Calculated properties

trigonal Hf2W2AlC3 [P-3m1], -1.5% (0001) biaxial strain; DFT (PBE); computed band gap: 0.00 eV
TaSe2, sheet, +2% uniaxial strain in its plane, at right angles to a shortest lattice vector; PET-MAD-S 1.6 (machine-learned potential) (remark: without LO-TO splitting); highest zone-center phonon: 261 cm-1
orthorhombic TaVO4 [Cmmm], at a pressure of 5 GPa; DFT (PBE); magnetic moment: 0.33 μB/atom
W3Mo5N8 [P3m1], at 2 GPa; DFT (PBEsol); computed band gap: 0.00 eV
hexagonal ordered Hf0.25Zr0.75N [P-6m2]; PET-OMat-S (machine-learned potential); formation energy: -1.77 eV/atom
baddeleyite (zirconium oxide), -1.5% (010) biaxial strain; HSE06@PBE; computed smallest direct gap: 5.612 eV [measured: unstrained ZrO2 (monoclinic, P21/c): smallest direct gap = 5.3 eV (electron energy loss spectroscopy)]
WC-type niobium mononitride; DFT (PBEsol); elastic constant C33: 816.2 GPa; elastic constant C44: 232.9 GPa; Poisson's ratio (Hill average): 0.226; longitudinal speed of sound in a polycrystal: 8.821 km/s; transverse speed of sound in a polycrystal: 5.248 km/s; elastic Debye temperature: 785.1 K [measured: NbN (hexagonal epsilon-NbN, P63/mmc): Poisson's ratio = 0.272 (ceramic, 300 K, ultrasonic interferometry), longitudinal speed of sound = 8.77 km/s (ceramic, 300 K, ultrasonic interferometry), transverse speed of sound = 4.91 km/s (ceramic, 300 K, ultrasonic interferometry), Debye temperature = 738 K (ceramic, 300 K, from elastic constants, ultrasonic interferometry)]
cubic PbRuO3 [Pm-3m], at a pressure of 10 GPa; DFT (PBEsol); magnetic moment: 0.20 μB/atom
monoclinic ordered Cs0.5K0.5GeBr3 [Pm], keeping the CsRbGe2Br6 lattice; r2SCAN+D3(BJ) (remark: doubtful); hole mass (harmonic mean over directions): 2.616 m_e
trigonal ordered MoNbS3.5Se0.5 [P3m1]; PBE+D3(BJ) (remark: doubtful); density of states within about 0.4 eV of the Fermi level: 0.365 states/eV per atom
orthorhombic BaPbTi2O6 [Amm2], keeping the BaPbSn2O6 lattice; hybrid DFT (HSE06); computed band gap: 3.87 eV
rhombohedral ordered In0.5Ga0.5As [R-3m]; RPBE; density of states within about 0.2 eV of the Fermi level: 0.551 states/eV per atom